Calculated properties

HSE06 gives SrPbTe2 (R-3m) a calculated minimum direct band gap of 2.14 eV, a calculated band gap with SOC of 1.32 eV and a calculated lowest direct energy gap with spin–orbit effects of 1.32 eV.
r²SCAN+rVV10 predicts that Sr6Bi2PI3 (C2/m) has a calculated minimum direct band gap of 1.50 eV and a calculated band gap with SOC of 1.03 eV.
HSE06 predicts that MnInF6 (P-1) has a calculated minimum direct band gap of 3.46 eV.
HSE06 predicts that KTlTcCl6 (P-31c) has a calculated minimum direct band gap of 2.84 eV.
HSE06 predicts that SrDy2CuO5 (Pnma) (remark: 4f levels left out) has a calculated minimum direct band gap of 3.85 eV.
r2SCAN predicts that RbCdAsO4 (P2_1/m) has a calculated minimum direct band gap of 3.28 eV.
HSE06 predicts that BaSr2F6 (I4/mmm) has a calculated minimum direct band gap of 8.80 eV and a calculated band gap with SOC of 8.65 eV.
HSE06 predicts that Li2CuPdO4 (P2/m) has a calculated minimum direct band gap of 2.42 eV.
r2SCAN predicts that K2NaH3 (P-3m1) has a calculated minimum direct band gap of 4.00 eV.
HSE06 gives Li4CrAsO6 (C2) a calculated minimum direct band gap of 4.99 eV.
HSE06 gives Ca3OTe2 (C2/c) a calculated minimum direct band gap of 3.20 eV, a calculated band gap with SOC of 2.96 eV and a calculated lowest direct energy gap with spin–orbit effects of 2.96 eV.
HSE06 gives C10H9FN2O4 (P-1) a calculated minimum direct band gap of 3.34 eV and a calculated band gap with SOC of 3.34 eV.
HSE06 gives Na2U2VS6 (C2/m) a calculated minimum direct band gap of 1.91 eV.
GW (G0W0@r²SCAN) gives NiGaAlO4 (Imma) a calculated minimum direct band gap of 3.80 eV, a calculated band gap with SOC of 3.79 eV, a quasi-particle pole strength at the valence band top of 0.71 and a Z(CBM) of 0.83.
r²SCAN+U gives Li4FeZrO6 (C2) a calculated minimum direct band gap of 0.77 eV.
HSE06 gives Ba2GaAsTe5 (Cmc21) a calculated minimum direct band gap of 1.46 eV, a calculated band gap with SOC of 1.15 eV and a calculated lowest direct energy gap with spin–orbit effects of 1.20 eV.
HSE06 predicts that Li3Pb2PaS6 (C2/m) has a calculated minimum direct band gap of 2.44 eV, a calculated band gap with SOC of 2.23 eV and a calculated lowest direct energy gap with spin–orbit effects of 2.32 eV.
HSE06 predicts that C9H9NO3S (P-1) has a calculated minimum direct band gap of 3.45 eV and a calculated band gap with SOC of 3.43 eV.
r2SCAN gives Li2HgGeF8 (C2/m) a calculated minimum direct band gap of 4.33 eV and a calculated band gap with SOC of 3.50 eV.
r2SCAN gives Li2BaPa2O7 (I4/mmm) a calculated minimum direct band gap of 3.52 eV and a calculated band gap with SOC of 2.99 eV.
r²SCAN+rVV10 gives Na2LiGdBr6 (R3) a calculated minimum direct band gap of 3.55 eV.
r²SCAN+U predicts that MnPdAsO6 (C2/c) has a calculated minimum direct band gap of 0.37 eV.
HSE06 gives Pb2Sb2S5 (Pnma) a calculated minimum direct band gap of 1.62 eV, a calculated band gap with SOC of 1.41 eV and a calculated lowest direct energy gap with spin–orbit effects of 1.49 eV.
GW (G0W0@r²SCAN) gives beta-NaFeO2-type MgSiN2 a calculated minimum direct band gap of 6.73 eV, a quasi-particle pole strength at the valence band top of 0.80 and a Z(CBM) of 0.83. When MgSiN2 (Pna21) is measured, the smallest direct gap is 6.35 eV (film, optical transmittance).
HSE06 gives PbZrO3 (P4mm) a calculated minimum direct band gap of 3.73 eV, a calculated band gap with SOC of 2.91 eV and a calculated lowest direct energy gap with spin–orbit effects of 3.45 eV.
HSE06 predicts that YAg2InS4 (Imma) has a calculated minimum direct band gap of 1.13 eV and a calculated band gap with SOC of 1.05 eV.
HSE06 predicts that VP3O9 (Cc) has a calculated minimum direct band gap of 3.43 eV.
HSE06 gives K2CeYSe4 (P2/m) a calculated minimum direct band gap of 2.84 eV.
HSE06 predicts that C6H10N18O2 (P-1) has a calculated minimum direct band gap of 4.04 eV and a calculated band gap with SOC of 3.98 eV.
HSE06 predicts that C4H5N3O2 (P2_1/c) has a calculated minimum direct band gap of 5.18 eV and a calculated band gap with SOC of 5.18 eV.
HSE06 predicts that K3La2DyTe6 (C2/m) (remark: 4f levels left out) has a calculated minimum direct band gap of 2.57 eV, a calculated band gap with SOC of 1.86 eV and a calculated lowest direct energy gap with spin–orbit effects of 2.45 eV.
HSE06 gives Zn3(OH)2F4 (Pnnm) a calculated minimum direct band gap of 5.46 eV and a calculated band gap with SOC of 5.41 eV.